Calculations on a Br dopant on an O site (Br_O) in orthorhombic Sn2CN2O (Pccn, #56) (substituted fraction x = 1/8) with DD-r2SCANH yield a calculated gap between filled and empty levels of 1.411 eV, a net spin moment of the cell of 1 μB and a largest spin moment on one atom of 0.072 μB.

With rev-vdW-DF2, we obtain for In substituting for Zn in CuZnGaSe3 (Cm) (1 in 6) (remark: doubtful: it includes the strain energy of another functional's geometry) a substitution energy of 1.17 eV.

With r2SCANh, we obtain for a Sn dopant on a Ge site (Sn_Ge) (site 5 of 8) in monoclinic Ge8S3Se4Te (Pm, #6) (substituted fraction x = 1/16) a calculated widest gap near the Fermi level of 1.486 eV and a calculated gap between filled and empty levels of 1.486 eV.

Calculations on a neutral H vacancy in InHS (P-1) (24-atom cell, from the pure elements) with vdW-DF-cx (remark: doubtful: it includes the strain energy of another functional's geometry) yield a defect formation energy of 2.35 eV.

With MS-PBEl, we obtain for In substituting for Au (next to 10 Au and 2 Ni) in NiAu7 (Fm-3m) (1 in 28) a density of states within about 0.4 eV of the Fermi level of 0.458 states/eV per atom.

Calculations on trigonal ZrMgSb2 (P-3m1, #164) with DFT (r2SCAN) yield an energy of formation of -0.64 eV/atom.

Calculations on orthorhombic AlWO4 (Cmmm, #65) with AM05 (remark: doubtful: the cell's symmetry or starting geometry may have kept it from a lower structure) yield a density of states within about 0.4 eV of the Fermi level of 0.205 states/eV per atom.

With DFT (LDA), we obtain for the (11-20) surface of Nb4AgSnC2 (P-6m2) (6.3 Å film) a work function of 4.02 eV.

Calculations on RbMnO4 (Pnma) with DFT (r2SCAN) yield an energy of formation of -1.58 eV/atom.

With DFT (r2SCAN), we obtain for BaSr3Au2O (Immm) a mean distance from Sr to its 2 nearest neighbours of 2.826 Å.

With hybrid DFT (HSE06), we obtain for rhombohedral Bi3La8Te4Se (R-3m, #166) a density of states within about 0.4 eV of the Fermi level of 0.435 states/eV per atom.

Calculations on a (10-10) slab of trigonal Cd2ZnBe3Se3Te3 (P31m, #157) (t_film = 12.2 Å) with sX-LDA yield a calculated band gap of 2.39 eV.

As measured, Ga2O3 (phase not stated) has a band gap of 4.8 eV (native surface oxide on Ga). With DD-PBE0, we obtain for an Al dopant on a Ga site (Al_Ga) (6-fold site) in hexagonal Ga2O3 (gallium sesquioxide) (P6_3/mmc, #194) (substituted fraction x = 1/16) a calculated widest gap near the Fermi level of 4.486 eV and a calculated gap between filled and empty levels of 4.486 eV.

With DFT (LDA), we obtain for a (001) slab of baryte-type caesium permanganate (t_film = 11.9 Å) an ionization energy of 7.33 eV.

With PBEsol+DMFT, we obtain for a Ni dopant on a Fe site (Ni_Fe) in tetragonal FeMoV2 (P4/mmm, #123) (substituted fraction x = 1/8) (remark: doubtful: the result may owe much to the strain of another method's geometry) a largest lasting moment of a d shell in the paramagnet of 0.558 μB and a largest instantaneous moment of a d shell of 1.881 μB.

Experiment gives bulk CdSnO3 (Pnma) a band gap of 3.0 eV (powder). Calculations on a (001) slab of orthorhombic CdSnO3 (cadmium metastannate) (Pnma, #62) (t_film = 11.0 Å) with hybrid DFT (HSE06) yield a calculated band gap of 2.25 eV.

Calculations on the (010) surface of Ga3Al2P2Sb3 (Cm) (4.1 Å film) with DFT (r2SCAN) yield a calculated smallest direct gap of 1.787 eV.

Experimentally, Ni3Al (Pm-3m) has a = 3.589 Å (L1_2, 298 K). With DFT (r2SCAN), we obtain for γ′-trinickel aluminide a lattice constant a of 3.527 Å.

With rMS-RPBEl, we obtain for a neutral Se vacancy (Vac_Se) (site 2 of 4) in orthorhombic VMo3Se8 (Pmm2, #25) (24-atom supercell, referenced to the pure elements) (remark: doubtful: it includes the strain energy of another functional's geometry) a defect formation energy of 2.32 eV.

With hybrid DFT (HSE06), we obtain for a Zn dopant on a Sb site (Zn_Sb) in a sheet of SbBO3 (substituted fraction x = 1/6) a lattice constant a of 4.428 Å, a lattice constant b of 4.776 Å, a height between the outermost atoms of 4.183 Å, a mean distance from the doped site to its 3 nearest neighbours of 1.966 Å and a change in area per atom of -7.982 %.

With DFT (r2SCAN), we obtain for the (001) surface of Pd2Al (Pnma) (11.7 Å film) a mean distance to the nearest neighbour of 2.506 Å, a distance between the film's outermost nuclei of 10.39 Å and a shortest distance between two atoms of 2.432 Å.

With DFT (r2SCAN), we obtain for a neutral Sn vacancy (V_Sn) (4-fold site) in tetragonal Sn3Zn4AuSr2 (P-4m2, #115) (30 atoms per supercell) a mean outward shift of the defect site's first shell of neighbours of -0.908 Å and a largest shift of a host atom of 0.913 Å.

Calculations on a (110) slab of tetragonal Zn2Hf3 (P4/mmm, #123) (t_film = 4.6 Å) with hybrid DFT (HSE06) yield a density of states within about 0.2 eV of the Fermi level of 0.618 states/eV per atom.

Calculations on a (100) slab of orthorhombic Ta2Si (ditantalum silicide) (Pnma, #62) (t_film = 6.7 Å) with HSE12s (remark: doubtful: it includes the strain energy of another functional's geometry) yield a surface energy of 3.54 J/m2.

Calculations on monoclinic AuAgO3 (Cc, #9) with DFT (PBEsol) yield a mean electron mass of 1.12 m_e.

With hybrid DFT (HSE06), we obtain for the (110) surface of FeCr2Se4 (C2/m) (13.6 Å film) a largest spin moment on one atom of 3.368 μB.

Calculations on orthorhombic Ga3AlPd10Mg2 (Amm2, #38) with SG4 yield a density of states within about 0.4 eV of the Fermi level of 0.355 states/eV per atom and an energy of mixing from MgPd5Al2 and MgPd5Ga2 in the I4/mmm structure of -0.651 meV/atom.

Calculations on Au substituting for Cu (next to 8 Al) in Pt2NiCu2Al7 (Cm) (12.5% Au) with DFT (LDA) yield a density of states within about 0.4 eV of the Fermi level of 0.408 states/eV per atom.

Calculations on Pt substituting for Si in Nb3Si2 (P4/mbm) (1 in 12) with vdW-DF-cx yield a density of states within about 0.4 eV of the Fermi level of 0.527 states/eV per atom.

Calculations on a (11-20) slab of trigonal La3GeS2 (P-3m1, #164) (t_film = 10.6 Å) with SOGGA yield a work function of 2.86 eV.

Experimentally, K2UO4 (I4/mmm) has a volume of 17.62 Å³/atom (diffraction). Calculations on tetragonal K2UO4 (potassium monouranate) (I4/mmm, #139) with DFT (PBEsol) yield a volume of 17.5 Å³/atom.

Calculations on a (100) slab of tetragonal IrCs2ClBr5 (I4mm, #107) (t_film = 11.0 Å) with DFT (r2SCAN) yield a mean distance to the nearest neighbour of 2.725 Å, a distance between the film's outermost nuclei of 10.92 Å and a shortest distance between two atoms of 2.346 Å.